Simulation summary

formula & symmetry & case & experiment & functional & volume [Å³ per atom] \\
\hline
wolframite-type InNbO4 & - & - & volume = 11.96 Å³/atom (diffraction) & OFR2 & 12 \\
SrAuPdSi2 & #119 & - & - & HSE12s+SOC & 19 \\
ordered Mg0.5Hg0.25Zn0.25Te & #25 & ε_biax = +1.6% in the (100) plane & - & r2SCAN+D3(BJ) & 33 \\
TaB2 & I41/amd & - & TaB2 (P6/mmm): volume = 8.81 Å³/atom (diffraction) & vdW-DF3-opt2 & 9 \\
K2BaSnI6 & #146 & ε_[11-20] = +1.6%, uniaxial & - & r²SCAN & 49 \\
orthorhombic WB & - & - & WB (I41/amd): volume = 10.27 Å³/atom (diffraction) & r²SCAN & 10 \\
MoTa2NbC4 & Pmmm & - & - & r²SCAN & 11 \\
InSbS3 & #12 & ε_biax = -1% in the (100) plane & - & HSE06+D3(BJ) & 23 \\
YClIBr & #5 & - & - & LDA & 34 \\
BaRuFeS6 & #187 & - & - & rMS-RPBEl & 23 \\
ZrTaHf2 & #225 & - & - & PET-OMAD-S (machine-learned potential) & 20 \\
Cs2LiAlCl6 & #225 & under 1 GPa & - & TPSS & 25 \\